Simulation summary

LDA gives cubic CoLaO3 (Pm-3m, no. 221) (at 2.5 GPa) (remark: doubtful: the result may owe much to the strain of another method's geometry) a net magnetic moment μ of 0.31 μB/atom. Measurements on CoLaO3 (phase not stated) find a saturation moment per atom of 0.12 μB (10 K, tensile-strained epitaxial film on LSAT(110), magnetization curve).
LDA gives S4SbV (P-6m2, no. 187) a net magnetic moment μ of 0.09 μB/atom.
r²SCAN gives BaSrNiWO6 (F-43m) (+0.8% uniaxial strain along [001]) a net magnetic moment μ of 0.20 μB/atom.
AM05 gives BCoFe (Ima2, no. 46) a net magnetic moment μ of 0.97 μB/atom.
PBEsol+U predicts that MnO8Pb3V (R3m, no. 160) has a net magnetic moment μ of 0.15 μB/atom.
AM05 predicts that AlB2Fe2 MAB phase has a net magnetic moment μ of 0.48 μB/atom. Experimentally, it has a saturation moment per atom of 0.5 μB (orthorhombic AlFe2B2 type, powder, SQUID magnetometry).
HSE06 predicts that GdAlO3 (R-3c) has a net magnetic moment μ of 1.40 μB/atom.
PBE predicts that Se5TaV (I4mm, no. 107) has a net magnetic moment μ of 0.06 μB/atom.
PW91 gives PtCo2Ni (P3m1) (-1.6% uniaxial strain along [1-100]) a net magnetic moment μ of 1.13 μB/atom.
PBEsol predicts that ilmenite-type MnO3Sn (+1.5% uniaxial strain along [1-100]) has a net magnetic moment μ of 0.00 μB/atom.
PBEsol gives CrO4Re (Immm, no. 71) (+2.25% uniaxial strain along [001]) a net magnetic moment μ of 0.01 μB/atom.
RPBE predicts that Co2MnNi2Pt3 (P4mm, no. 99) has a net magnetic moment μ of 1.22 μB/atom.
PBE gives TiBiSc2O6 (R3) (on the lattice of TiBiFe2O6) a net magnetic moment μ of 0.10 μB/atom.
PBEsol gives Co2SnZn (P4/mmm, no. 123) (spins alternating (100) planes) a net magnetic moment μ of 0.00 μB/atom.
optB88-vdW predicts that O5V2 (I4/mmm, no. 139) (on the lattice of Ta2O5) has a net magnetic moment μ of 0.00 μB/atom.
PW91 predicts that Al2Co3Pt3 (Fmmm, no. 69) has a net magnetic moment μ of 0.58 μB/atom.